First-principles data

Task: estimate the LDA result for ordered Hf0.5Ti0.5Si2 (space group Amm2, No. 38) (+2.4% uniaxial strain along [100]).
Answer: calculated band-gap energy 0.00 eV

Task: estimate the PBE result for Ta3ZrSi4 (space group Pmm2, No. 25).
Answer: formation energy per atom -0.30 eV per atom

Task: estimate the GFN1-xTB (tight binding) result for ordered WS0.75Se1.25 (space group P3m1, No. 156) (+2% biaxial strain in the (0001) plane, other dimensions held).
Answer: directionally averaged hole effective mass (harmonic mean) 0.680 m_0, energy difference ΔE with respect to the unstrained lattice 9.529 meV/atom and mean biaxial stress (tension positive) 4.068 GPa

Q: What does MACE-MPA-0 (machine-learned potential) give for Ta4MnS8 (space group P63/mmc) (+1.5% shear strain between [1-100] and [11-20]) (remark: not the ground state)?
A: The energy difference ΔE with respect to the unstrained lattice is 0.722 meV/atom and the shear stress is 0.844 GPa.

Q: What does LDA give for AlGaNAs (space group P3m1, No. 156)?
A: The volume is 16.1 Å3/atom.

Task: estimate the CHGNet 0.3.0 (machine-learned potential) result for ordered Ge0.625Si0.375 (space group P3m1, No. 156).
Answer: volume 22.5 Å3/atom

Task: estimate the r2SCAN result for δ-molybdenum mononitride (space group P6_3mc, No. 186) (+2.25% shear strain between [0001] and [1-100]).
Answer: DOS within ~0.4 eV of E_F 0.378 states/eV per atom

Q: What does LDA give for HfSSe (space group P3m1)?
A: The volume is 22.0 Å3/atom.

Q: What does PBE+D3(BJ) give for zincblende boron monophosphide (space group F-43m, No. 216) (-1.5% uniaxial strain along [111], other dimensions held) (remark: without LO-TO splitting)?
A: The top zone-centre optical mode is 844 1/cm.
Experimentally, unstrained BP (zinc blende, F-43m) has a highest zone-centre phonon of 794 cm⁻¹ (300 K, Raman scattering).

Q: What does PBEsol give for HfZrPb2O6 (space group P4mm, No. 99) (on the lattice of Pb2ZrTiO6)?
A: The mean nearest-neighbor separation is 2.097 Å and the mean bond length between the Hf site and its 5 nearest neighbours is 2.009 Å.

Q: What does PET-MAD-S 1.6 (machine-learned potential) give for ordered Sn0.25Ge0.75Te (space group C2/m, No. 12)?
A: The volume is 28.1 Å3/atom.

Task: estimate the PBEsol result for CsPbBr2I (space group P4/mmm).
Answer: min. optical phonon freq. at Γ (imag. as negative) -29.56 1/cm

Task: estimate the PBE result for RuSi2 (space group Fm-3m, No. 225) (on the lattice of CoSi2).
Answer: min. optical phonon freq. at Γ (imag. as negative) 379.2 1/cm

Task: estimate the PBE result for Al2GaAsSb2 (space group P3m1, No. 156) (-0.75% biaxial strain in the (0001) plane).
Answer: min. optical phonon freq. at Γ (imag. as negative) 44.17 1/cm

Q: What does PBE give for ordered Si0.5Ge0.5 (space group P-6m2, No. 187) (+0.8% uniaxial strain along [11-20])?
A: The lattice constant c is 13.03 Å, the mass density is 3.783 g/cc, the mean nearest-neighbor separation is 2.419 Å, the shortest bond length from Si to its first coordination sphere is 2.391 Å, the maximum distance from Si to its first-shell neighbors is 2.438 Å and the ⟨ε_⊥⟩ is -0.139 %.

Task: estimate the PBEsol result for spinel Ni2ZnO4 (spins ferromagnetic).
Answer: net magnetization 0.28 μB/atom